First-principles data

formula; space group; system; theory; remark; volume per atom [Å3/atom]; experiment
Cd3HgSSe2Te; Cm; -; PBEsol; -; 28.7; -
Ga2AlP3; I-4m2; -; PET-OMat-S (machine-learned potential); -; 20.9; -
Y3PdLi2; #123; -; PBEsol; -; 23.3; -
Ga5P2Sb3; #44; -; r2SCAN; -; 25.1; -
NaInSe2; #164; -; r2SCAN; -; 24.2; NaInSe2 (R-3m): volume = 23.79 Å³/atom (diffraction)
Li2RuIn; #216; -; PBEsol; -; 15.1; -
ScInAl2N4; C2/m; +1.6% biaxial strain in the (100) plane; r2SCAN; -; 10.4; -
VRu2; #71; -1.6% biaxial strain parallel to (100); r2SCAN; -; 13.3; -
TaW3Mo4; #47; -0.75% biaxial strain parallel to (100); r2SCAN; -; 15.8; -
Mg2Cd3S4Se; #160; -; PBEsol; -; 24.5; -
MnCuGa; #194; +0.8% biaxial strain parallel to (11-20); PBEsol; -; 12.8; -
InAl4PAs4; #160; ε_[0001] = +0.75%, uniaxial; PBEsol; -; 23.4; -
tetragonal yttrium niobate; -; -; BEEF-vdW; -; 12.8; YNbO4 (C2/c): volume = 12.36 Å³/atom (diffraction)
Ge2O; #164; -; SevenNet-l3i5 (machine-learned potential); doubtful: it relaxed to a cell whose proportions differ from the given one's by over 8%; 14.4; -
Cs3SbS3; #160; -; PBEsol; -; 36.0; -
TaCuZn2; #99; -; r2SCAN; -; 14.2; -